{"compound": "B13N2", "space_group": "R-3m", "system": "at 16 GPa", "method": "DFT-r2SCAN", "density of states within about 0.4 eV of the Fermi energy [states/eV per atom]": 0.171}
{"compound": "Al2InLuAs4", "space_group": "P4/mmm, No. 123", "method": "TPSS", "calculated energy gap [eV]": 0.00}
{"compound": "ordered Si3.5Ge1.5C2", "space_group": "Cm, No. 8", "system": "-1.5% uniaxial strain along [001]", "method": "DFT-PBE", "V/N [Å³/atom]": 14.4}
{"compound": "ordered In0.5Al0.5N", "space_group": "Pmc2_1, No. 26", "method": "HSE06@PBE", "calculated energy gap [eV]": 2.49, "experiment": "In0.5Al0.5N (alloy, wurtzite, P63mc): optical gap 2.56 eV (film, sputtered on sapphire, degenerate n-type 10^20-10^21 cm-3, Burstein-Moss shifted)"}
{"compound": "Al2RuWTi", "space_group": "I4mm, No. 107", "system": "+2% uniaxial strain along [100]", "method": "MACE-MPA-0 (machine-learned potential)", "V/N [Å³/atom]": 15.1}
{"compound": "Ga3P2As", "space_group": "P3m1", "method": "GLLB-SC", "remark": "doubtful", "electron effective mass [m_e]": 0.20}
{"compound": "ordered Sc0.5Ga0.5N", "space_group": "R-3m, No. 166", "system": "+0.5% biaxial strain in the (10-10) plane", "method": "DFT-PBE", "V/N [Å³/atom]": 10.7}
{"compound": "MgBe3O4", "space_group": "I-42m, No. 121", "method": "DFT-r2SCAN", "electron effective mass [m_e]": 0.48}
{"compound": "InSbPAs", "space_group": "Pmm2, No. 25", "system": "+1.5% biaxial strain in the (010) plane, other dimensions held", "method": "PET-OMAD-S (machine-learned potential)", "total energy per atom referenced to zero strain [meV atom⁻¹]": 3.220, "average in-plane stress (tensile positive) [GPa]": 1.357}
{"compound": "TiSrO3", "space_group": "P4/mbm, No. 127", "method": "DFT-PBEsol", "unit-cell parameter a [angstrom]": 5.514, "lattice parameter c [angstrom]": 3.899, "D_calc [g cm⁻³]": 5.141, "mean nearest-neighbor separation [angstrom]": 2.108, "shortest interatomic distance involving Ti [angstrom]": 1.950, "experiment": "TiSrO3 (Pm-3m): density 5.13 g/cm³ (specific gravity)"}
{"compound": "TiZrPbSnO6", "space_group": "Pmm2, No. 25", "method": "MACE-MPA-0 (machine-learned potential)", "remark": "doubtful: it relaxed to a cell whose proportions differ from the given one's by over 8%", "formation enthalpy [eV atom⁻¹]": -2.52}
{"compound": "PbSn2C3", "space_group": "P3m1", "system": "-3% uniaxial strain along [0001]", "method": "PBE+D3", "V/N [Å³/atom]": 16.7}
{"compound": "TaSiC2", "space_group": "P3m1, No. 156", "method": "optB86b-vdW", "density of states within about 0.4 eV of the Fermi energy [states/eV per atom]": 0.368}
{"compound": "Sn3Se4S2", "system": "two-dimensional structure, +2% uniaxial strain in its plane, at right angles to a shortest lattice vector, other dimensions held", "method": "HSE06@PBE", "ionization potential (IP) [eV]": 6.82}
{"compound": "CrLaTeO6", "space_group": "P-31c, No. 163", "method": "DFT-PBEsol", "V/N [Å³/atom]": 13.3}
{"compound": "AlGa2PAs2", "space_group": "Imm2, No. 44", "system": "+2.4% uniaxial strain along [001]", "method": "PET-OMat-S+D3(BJ) (machine-learned potential)", "total energy per atom referenced to zero strain [meV atom⁻¹]": 2.949, "stress along the uniaxial loading direction (positive for tension) [GPa]": 1.875}
{"compound": "MoC", "space_group": "P6_3/mmc, No. 194", "method": "vdW-DF2", "density of states within about 0.2 eV of the Fermi energy [states/eV per atom]": 0.369}
{"compound": "ReMnSr2Sb4", "space_group": "I-4m2, No. 119", "method": "DFT-PBE", "density of states within about 0.2 eV of the Fermi energy [states/eV per atom]": 0.528, "spin polarisation near the Fermi level [%]": -10.35, "highest spin magnetic moment among all atomic sites [μB]": 3.234}
{"compound": "ordered TiSi0.5Ge1.5", "space_group": "C2, No. 5", "method": "revTPSS", "calculated energy gap [eV]": 0.00}
{"compound": "NaCl-type BaS", "method": "MACE-MPA-0 (machine-learned potential)", "remark": "without LO-TO splitting", "highest-frequency Γ mode without LO–TO splitting [cm⁻¹]": 139, "experiment": "highest zone-centre phonon 150 cm⁻¹ (infrared reflection TO mode)"}
{"compound": "Sn2SrPbO6", "space_group": "Fm-3m, No. 225", "method": "MACE-MPA-0 (machine-learned potential)", "remark": "without LO-TO splitting", "highest-frequency Γ mode without LO–TO splitting [cm⁻¹]": 737}
{"compound": "ordered Mg0.5Zn0.5Br2", "space_group": "Cmmm, No. 65", "method": "TPSS", "calculated minimum vertical band gap [eV]": 2.466}
{"compound": "Ba2RuTaO6", "space_group": "P4/mmm", "system": "+3.6% biaxial strain in the (001) plane", "method": "DFT-PBEsol", "calculated energy gap [eV]": 0.00}
{"compound": "Cu2Li2NCl", "space_group": "Immm, No. 71", "system": "+1% biaxial strain in the (010) plane", "method": "DFT-r2SCAN", "remark": "doubtful", "hole eff. mass (directional harmonic avg.) [m_e]": 1.494}
{"compound": "Cd2Y2KCsN4", "space_group": "I-42m, No. 121", "system": "-0.8% biaxial strain in the (001) plane", "method": "DFT-PBEsol", "V/N [Å³/atom]": 22.8}
{"compound": "L12 Pd3Fe", "space_group": "Pm-3m, No. 221", "method": "DFT-PBE", "c44 [GPa]": 93.29, "highest spin magnetic moment among all atomic sites [μB]": 3.297, "ν (Hill average)": 0.324, "vL (polycrystal) [km s⁻¹]": 4.944, "polycrystalline shear wave velocity [km s⁻¹]": 2.524, "θD from elastic constants [K]": 343.8, "experiment": "C44 90 GPa (L12 ordered (Cu3Au type), 80 K), ordered moment 3 μB (for Fe, atomically ordered, neutron diffraction)"}
{"compound": "V2ZrHfSi4", "space_group": "Pmmm, No. 47", "method": "DFT-PBEsol", "formation enthalpy [eV atom⁻¹]": -0.41}
{"compound": "Co3Mo3Ge2Si", "space_group": "P-6, No. 174", "method": "DFT-r2SCAN", "density of states within about 0.2 eV of the Fermi energy [states/eV per atom]": 1.111}
{"compound": "spinel In2CdO4", "system": "+2.4% biaxial strain in the (001) plane", "method": "DFT-PBE", "V/N [Å³/atom]": 14.7, "experiment": "unstrained In2CdO4 (Fd-3m): volume 13.75 Å³/atom (diffraction)"}
{"compound": "Al2NP", "space_group": "P3m1, No. 156", "system": "-1.2% biaxial strain in the (10-10) plane", "method": "SCAN", "total energy per atom referenced to zero strain [meV atom⁻¹]": 3.620, "average in-plane stress (tensile positive) [GPa]": -3.244}
{"compound": "Pb2Hf3Ca3C2", "space_group": "P-4m2, No. 115", "method": "DFT-PBEsol", "density of states within about 0.2 eV of the Fermi energy [states/eV per atom]": 0.528}
{"compound": "4H-ZnS", "method": "PET-OMat-S (machine-learned potential)", "remark": "without LO-TO splitting", "highest-frequency Γ mode without LO–TO splitting [cm⁻¹]": 328, "experiment": "ZnS (F-43m): highest zone-centre phonon 276.9 cm⁻¹ (inelastic neutron scattering at room temperature)"}